W4FeNiB4 in C2/m, no. 12 by PBEsol → formation enthalpy -0.49 eV/atom
TaSiC2 in R3m, no. 160 by PET-OMAD-S (machine-learned potential) → mean atomic volume 12.2 Å^3/atom
HfSi2 in Immm by PBEsol → lowest q = 0 optical phonon frequency ν_opt (minus sign if imaginary) 168.7 cm^-1
SnSeN2S in I-4m2, +2% uniaxial strain along [110] by PBEsol → mean transverse normal strain -0.574 %
Ta5SiC6 in P31m by r2SCAN → electronic DOS in a window of about ±0.4 eV centered on the Fermi energy 0.338 states/eV per atom
manganese diselenide (MnSe2) in Fd-3m, no. 227 by PBE → mean atomic volume 21.6 Å^3/atom; vs experiment: MnSe2 (Pa-3): volume 22.02 Å³/atom (diffraction)
ordered Sn0.5625Si0.4375 in Cm, no. 8, (001) biaxial strain, ε = +2.4% by MACE-MPA-0+D3(BJ) (machine-learned potential) → E_strain 6.794 meV per atom, mean in-plane normal stress in the tension-positive convention 1.622 GPa
Al2AsSb in R3m by PBEsol → mean atomic volume 26.0 Å^3/atom